[r2SCAN] Fe2Os(CN)6 in P-31m, no spin: average volume per atom = 12.1 Å3/atom
[LDA] defect chalcopyrite CdIn2Te4 in I-4, compare: elements: LDA equilibrium volume = 33.19 Å3/atom, E_f (LDA) = -0.312 eV atom⁻¹ [observed: volume 34.10 Å³/atom (diffraction)]
[PBE] As in Cmmm: enthalpy of formation = 0.17 eV atom⁻¹ [observed: As (yellow): formation enthalpy 14.6 kJ/mol, or 0.151 eV/atom (relative to gray arsenic)]
[r2SCANh] CsFe2TeSe2 in Cmcm: maximum atomic magnetic moment μ_max = 3.42 Bohr magnetons, spontaneous magnetization = 0.00 T, lowest energy among non-FM spin configurations, referenced to FM = -356 meV per magnetic atom
[PBE] V3CoB4 in Immm: enthalpy of formation = -0.38 eV atom⁻¹
[PBEsol+U+V (U and V by linear response)] FeAlF5 in Immm: largest magnetic moment on any atom calculated with PBEsol+U+V = 3.38 Bohr magnetons
[r2SCAN+rVV10] CsSrBi in Pnma: modulus of rigidity = 10.1 GPa, E = 25.9 GPa
[r2SCAN+rVV10] AgBiPd2O6 in Cmmm: average volume per atom = 12.5 Å3/atom
[PBEsol] SrNiRuB2 in P4/nmm: volumetric mass density = 5.92 g cm⁻³, N(EF) = 0.66 per eV per atom
[r2SCAN] wurtz-kesterite Cu2ZnSiSe4: magnetic moment = 0.00 Bohr magnetons per atom
[r2SCAN+rVV10] RbNbBr6 in R-3: enthalpy of formation = -1.28 eV atom⁻¹
[r2SCAN] MnAs2 in I4/mcm: enthalpy of formation = -0.11 eV atom⁻¹
[r2SCAN] ilmenite-type ZnSiO3 in R-3: volumetric mass density = 5.24 g cm⁻³, energy above the lowest-energy combination of other phases = 115 meV per atom, cohesive energy per atom = 5.31 eV atom⁻¹ [observed: density 5.253 g/cm³ (ilmenite, X-ray density, powder X-ray diffraction)]
[PBEsol] Sr2Ta2O7 in Cmc2_1: magnetic moment = 0.00 Bohr magnetons per atom
[PBE] Cs2BaEuCl6 in Cmc2_1: volumetric mass density = 3.11 g cm⁻³, energy above the lowest-energy combination of other phases = 40 meV per atom, cohesive energy per atom = 3.68 eV atom⁻¹
[DFT (HSE06)] FeAuF6 in R-3, start: HSE06: bandgap of the HSE06 calculation used as input to G0W0 = 2.68 eV